Calculated properties

## cubic Ta<sub>2</sub>WIr in Fm-3m
OFR2 results
volume per atom: 16.2 Å³/atom

## monoclinic ScBi<sub>3</sub>Se<sub>4</sub>Te<sub>2</sub> in Cm
MACE-MPA-0+D3(BJ) (machine-learned potential) results
volume per atom: 29.2 Å³/atom

## orthorhombic Ta<sub>4</sub>Nb<sub>2</sub>Mo in Cmmm
HSE06 results
volume per atom: 18.0 Å³/atom

## Sr2AsBr in R-3m, +1.2% biaxial strain in the (0001) plane
mBEEF results
volume per atom: 34.5 Å³/atom

## tetragonal CdPbN<sub>2</sub> in I-42d
WC results
volume per atom: 17.2 Å³/atom

## rhombohedral Sc<sub>2</sub>AgC in R-3m
MACE-MPA-0 (machine-learned potential) results
volume per atom: 17.2 Å³/atom

## beta-TiBr<sub>3</sub>, at 3 GPa
r2SCAN+D3(BJ) results
volume per atom: 24.7 Å³/atom
measured: TiBr3 (R-3) at ambient pressure: volume 28.21 Å³/atom (diffraction)

## WCu2Al in P4mm
MACE-MPA-0 (machine-learned potential) results
volume per atom: 13.4 Å³/atom

## Sn7Ge4Si in P3m1, +1.6% biaxial strain in the (0001) plane
GFN1-xTB (tight binding) results
volume per atom: 29.8 Å³/atom

## tetragonal Ta<sub>4</sub>AlW<sub>5</sub> in P4/mmm, +1% biaxial strain in the (001) plane
OFR2 results
volume per atom: 16.5 Å³/atom

## cubic Sc<sub>4</sub>Rh<sub>4</sub>TeS<sub>3</sub> in P-43m
r2SCAN results
volume per atom: 18.1 Å³/atom

## tetragonal Li<sub>3</sub>Zn in I4/mmm
PET-OMAD-S (machine-learned potential) results
volume per atom: 15.9 Å³/atom

## rhombohedral CsF<sub>3</sub> in R-3m
WC results
volume per atom: 19.1 Å³/atom

## orthorhombic MgZn<sub>3</sub>Te<sub>2</sub>SSe in Amm2
HSE06 results
volume per atom: 26.0 Å³/atom

## PdNiSn4 in R-3m
r2SCAN results
volume per atom: 21.4 Å³/atom

## A15 Mo<sub>3</sub>Pt in Pm-3n
r2SCAN-L results
volume per atom: 15.7 Å³/atom
measured: volume 15.50 Å³/atom (diffraction)

## TiAu3 in I4/mmm
r2SCAN+SOC results
volume per atom: 16.8 Å³/atom

## rhombohedral LuSbO<sub>3</sub> in R3m
r2SCAN results
volume per atom: 16.8 Å³/atom

## orthorhombic ordered Hf<sub>0.25</sub>Zr<sub>0.75</sub>O<sub>2</sub> in Pmm2
r2SCAN results
volume per atom: 21.0 Å³/atom

## orthorhombic TaRh<sub>2</sub> in Cmmm, +1.6% biaxial strain in the (001) plane
r2SCAN-L results
volume per atom: 15.4 Å³/atom

## cubic Te in Pm-3m, at 3 GPa
PBEsol results
volume per atom: 29.9 Å³/atom
measured: Te (P3121) at ambient pressure: volume 33.94 Å³/atom (diffraction)

## monoclinic In<sub>3</sub>GaTe<sub>2</sub>SeS in Cm
r2SCAN+D3(BJ) results
volume per atom: 31.4 Å³/atom

## monoclinic InAlSe<sub>2</sub>Te in Cm
rVV10 results
volume per atom: 27.2 Å³/atom

## Ag2TlInI4 in P2/m
MACE-MPA-0 (machine-learned potential) results
volume per atom: 35.9 Å³/atom